First-principles data

| Formula | Space group | System | Theory | Remark | Result | lab value |
|---|---|---|---|---|---|---|
| FeN | F-43m, cubic | - | r²SCAN, Reuss's bound at 300 K | - | r2SCAN Reuss-averaged bulk modulus at room temperature 164.8 GPa | FeN (P63/mmc): bulk modulus = 185 GPa (single crystal, single-crystal synchrotron XRD in a diamond anvil cell) |
| Y$_3$Te$_2$S | P-3m1, trigonal | - | vdW-DF-cx | - | net magnetization 0.00 Bohr magnetons per atom | - |
| MgIn$_2$N$_2$ | R-3m, rhombohedral | - | strained cells' levels (r²SCAN, without spin-orbit coupling) | - | hole deformation potential Ξ$_h$ 4.0 eV | - |
| ordered Mg$_{1.5}$Zn$_{0.5}$Ni | Fd-3m, cubic | - | r2SCAN | - | K$_0$ 82 GPa | - |
| Mg$_2$Al$_2$Se$_5$ | P-3m1, trigonal | - | rev-vdW-DF2 | - | calculated VBM–CBM gap 1.12 eV | - |
| MoTe2 | P21/m | - | r2SCAN | - | spin polarization of the current (negative for minority spin) 0.00 %; smallest principal value of the plasma frequency tensor 1.09 eV; ω$_p$ (maximum over directions) 1.57 eV; electron mean free path–resistivity product λρ_0 77.4 10⁻¹⁶ Ω m²; resistivity times electron mean free path along the axis where the product is smallest 66.9 10⁻¹⁶ Ω m²; highest ρλ among the transport axes 105.0 10⁻¹⁶ Ω m² | - |
| stannite-type Cu$_2$FeGeSe$_4$ | - | (001)-oriented surface | r2SCAN | - | surface energy per unit area 0.38 J m-2 | - |
| Sc7ZrN8 | Fm-3m | - | Meep, on r²SCAN | - | extinction ratio of the wire grid at 248 nm 27.8 dB; wire-grid polarizer transmittance at 248 nm 47 % | - |
| ordered Mg$_{0.25}$Zn$_{0.75}$Se | I-42m, tetragonal | - | strained cells' levels (r²SCAN, without spin-orbit coupling) | - | electron DP constant 5.4 eV | - |
| Ca$_3$La$_3$Au$_4$ | Amm2, orthorhombic | - | r²SCAN, with independent particles | - | film k at 193 nm 1.95; film RI at 193 nm 1.38 | - |
| Mg4TeSe3 | Pmn21 | (120) surface | r2SCAN | - | surface energy per unit area 0.45 J m-2 | - |
| Ag$_2$CuAsS$_4$ | Pc, monoclinic | - | r²SCAN+rVV10 | - | volume per atom 20.7 Å³ per atom | - |
| cubic Ti$_2$C | - | - | r²SCAN+rVV10 | - | G-modulus 82 GPa; E-modulus 207 GPa | - |
| SrZrGe2O7 | C2 | - | r2SCAN | - | volume per atom 13.9 Å³ per atom | - |
| KPd$_2$Pb | P6$_3$/mmc, hexagonal | - | r2SCAN | - | net magnetization 0.00 Bohr magnetons per atom | - |
| Te$_2$O$_5$ | P2$_1$, monoclinic | - | r2SCAN | - | volume per atom 14.2 Å³ per atom | volume = 13.85 Å³/atom (diffraction) |
| Ta3O7F | Cmmm | - | r²SCANh | - | net magnetization 0.00 Bohr magnetons per atom | - |
| TaMo | Cmmm, orthorhombic | - | the Boltzmann equation for a metal (on r²SCAN's electron-phonon coupling, with PBEsol's spin-orbit correction) | - | conduction-electron mean free path at room temperature calculated with r2SCAN plus any correction for spin-orbit interaction 10.4 nm; r2SCAN electron-phonon resistivity at room temperature, SOC-corrected where applicable 7.29 μΩ-cm; ρ(300 K) for 8 nm × 8 nm wire (r2SCAN, SOC-corrected where applicable) 13.1 μΩ-cm; electron mean free time in the Drude model at room temperature 11.2 fs; ρ$_{max}$/ρ$_{min}$ over directions (r2SCAN, SOC-corrected where applicable) 1.14; lowest principal value of ρ$_e$-ph at room temperature from r2SCAN with any correction for spin-orbit interaction 6.78 μΩ-cm | - |
| Tb$_2$CoOs$_3$ | R-3m, rhombohedral | - | r2SCAN | 4f moments left out | maximum local magnetic moment 1.50 μB; μ_0M_s 0.13 T; absolute DOS spin polarization at E$_F$ 28 %; energy of the lowest non-ferromagnetic order relative to the ferromagnetic state 16 meV per magnetic atom | - |
| ZnTeO$_4$ | P2/c, monoclinic | - | perturbation theory (r²SCAN) | - | electronic dielectric constant supplied to AMSET 4.3 | - |
| Sc$_4$Ni$_4$Ge$_7$ | I4/mmm, tetragonal | (211)-oriented surface, spin-paired calculation | r2SCAN | - | E$_{vac}$ − E$_F$ 4.18 eV | - |
| BaAlGeF | P4/nmm | - | r2SCAN | - | volumetric mass density 4.81 g/cm³; decomposition energy ΔE$_d$ (compound minus competing phases) -24 meV per atom; cohesive energy 4.50 eV per atom; D(E$_F$) 0.12 per eV per atom | - |
| AgCuZnSiTe4 | I-4 | temperature: 300 | r²SCAN+rVV10 | - | phonon thermal conductivity κ$_{ph}$ in the direction where it is highest, from the Boltzmann equation with r2SCAN at room temperature 3.53 W/(m K); direction-averaged phonon thermal conductivity of the isotopically pure crystal at room temperature from the Boltzmann transport equation with r2SCAN 3.40 W/(m K); proportion of heat-carrying phonon scattering due to four-phonon interactions in an r2SCAN BTE calculation at room temperature 18.3 %; thermal-conductivity-weighted median phonon mean free path at room temperature from r2SCAN BTE calculations 99.8 nm; r2SCAN phonon thermal conductivity in the a direction at room temperature from Boltzmann transport theory 3.53 W/(m K); κ$_{lat}$,b (300 K, BTE, r2SCAN) 3.53 W/(m K) | - |
| Nb$_4$NiBi$_2$ | I4/mcm, tetragonal | (110)-oriented surface, spin-paired calculation | r2SCAN | - | surface energy per unit area 0.81 J m-2 | - |